Simulation summary

Crystal; Symmetry; System; measured; Theory; Remark; Result
ordered W₀.₅Mo₀.₅Te₂; -; ultrathin sheet, +2.4% equibiaxial in-plane strain; -; DFT-PBE; -; ionisation energy 4.9 eV
Ni₃PdGe₂Si₂; Pm; -; -; DFT-PBE; -; "minimum distance from Pd to its nearest neighbors 2.373 angstrom; maximum distance from Pd to its first-shell neighbors 2.914 angstrom"
WHf₃O₈; C222; -; -; PET-OMat-S (machine-learned potential); -; volume per atom 14 Å^3/atom
YKS₂; R3̄m; uniaxial [112̄0] strain of +1.5%, laterally clamped; -; HSE06@PBE; -; calculated direct band gap 4.203 eV
Ta3NbO10; Cm; +1.5% biaxial strain in the (100) plane, other dimensions held; -; DFT-PBEsol; -; "average nearest-neighbor distance 1.947 angstrom; minimum distance from Nb to its nearest neighbors 1.889 angstrom; maximum distance from Nb to its first-shell neighbors 2.285 angstrom"
Mn; Fm3̄m; initial structure: Fmmm; -; MEAM (force field); -; energy relative to fcc 0.00 meV per atom
hcp Fe; P63/mmc; +3% uniaxial strain along [11-20]; unstrained Fe (cubic): density 7.87 g/cm³; DFT-PBE; doubtful; "a-axis lattice constant 2.462 angstrom; c-axis lattice parameter 3.865 angstrom; ρ_calc 8.976 g/cm³; average nearest-neighbor distance 2.400 angstrom; minimum distance from Fe to its nearest neighbors 2.400 angstrom; maximum distance from Fe to its first-shell neighbors 2.532 angstrom"
ordered Ge₁.₅Si₁.₅N₄; P6̄; (0001) biaxial strain, ε = -0.75%; -; PET-OMat-S+D3(BJ) (machine-learned potential); -; "strain-induced change in total energy 1.810 meV per atom; average in-plane stress (tensile positive) -3.414 GPa"
MoNiSr₂O₆; Fm3̄m; strained +3% in shear between [001] and [110]; -; PET-OMat-S (machine-learned potential); -; "strain-induced change in total energy -3.942 meV per atom; shearing stress 2.256 GPa"
CsCl-type FeV; -; (001) biaxial strain, ε = -1.5%; unstrained FeV (Pm-3m): ordered moment 0.91 μB (for Fe, ordered alloy, average Fe moment); DFT (LDA); -; "electronic DOS in a window of about ±0.2 eV centered on the Fermi energy 1.508 states/eV per atom; mean Fermi velocity ⟨vF⟩ 2.542 10⁵ m/s; spin polarisation near the Fermi level 53.87 %; largest atomic spin magnetic moment 0.692 μ_B"
LiCuMn4S8; F-43m; on the lattice of LiCuTi4S8; -; DFT-PBEsol; -; magnetic moment 0.7 Bohr magnetons per atom
GeSi3O8; Immm; +3% biaxial strain in the (010) plane; -; optB88-vdW; -; calculated direct band gap 2.951 eV
PtIrGe₂; Pmn2₁; (001) biaxial strain, ε = -1.6%; -; DFT (r2SCAN); -; volume per atom 16 Å^3/atom
RuFe; Cm; -; -; DFT (r2SCAN); doubtful; calculated band-gap energy 0.0 eV
Sb2V2P3Cl3; Pmm2; -; -; MACE-MPA-0 (machine-learned potential); -; volume per atom 25 Å^3/atom
Al₄RhRu₃; P4/mmm; P4/mmm configuration, 33% heteroatomic pairs; -; MACE-MPA-0 (machine-learned potential); -; energy relative to the ordered Im3̄m structure 5.563 meV per atom
ordered Ba₀.₅Sr₀.₅TiO₃; Amm2; -; Ba0.5Sr0.5TiO3 (alloy, Pm-3m): smallest direct gap 3.96 eV (film, optical transmittance); HSEsol; -; calculated direct band gap 3.763 eV
rock-salt CdTe; -; -4.5% biaxial strain parallel to (001), zero out-of-plane strain; -; DFT (r2SCAN); -; "average nearest-neighbor distance 2.905 angstrom; minimum distance from Te to its nearest neighbors 2.905 angstrom; maximum distance from Te to its first-shell neighbors 3.042 angstrom"
Hf₂S; P6₃/mmc; (112̄0) biaxial strain, ε = +0.5%; -; AM05; -; electronic DOS in a window of about ±0.2 eV centered on the Fermi energy 0.462 states/eV per atom
ordered GeS₀.₅Te₀.₅; R3̄m; -; -; DFT (LDA); -; "G_VRH 50.42 GPa; E_VRH 120.4 GPa; C11 129.9 GPa; C12 29.05 GPa; C13 41.71 GPa; C33 106.3 GPa"
A-type Lu2O3; P-3m1; -; -; DFT-PBE; -; total energy with respect to the Ia3̄ structure 94.33 meV per atom
ordered Cd₀.₅Zn₀.₅O; P3m1; lattice parameters set to MgZnO₂ values; -; DFT-PBEsol; -; "average nearest-neighbor distance 1.940 angstrom; mean bond length between the Cd site and its 4 nearest neighbours 2.061 angstrom"
anatase TiO2; I41/amd; at 12 GPa; TiO2 (anatase, I41/amd) at ambient pressure: electronic permittivity 6.25 (single crystal, from square of refractive index), refractive index 2.6 (at 589 nm, single listed index), size of the birefringence 0.07 (single crystal, at 589 nm); DFT-PBEsol; -; "lowest optical phonon frequency at Γ (imaginary shown as negative) 153.1 1/cm; mean electronic dielectric constant ε∞ 6.723; directionally averaged long-wavelength refractive index 2.593; signed birefringence (nε − nω) -0.146"
SnHgNi₆; R3̄m; -; -; SevenNet-l3i5 (machine-learned potential); -; formation enthalpy 0.0 eV atom⁻¹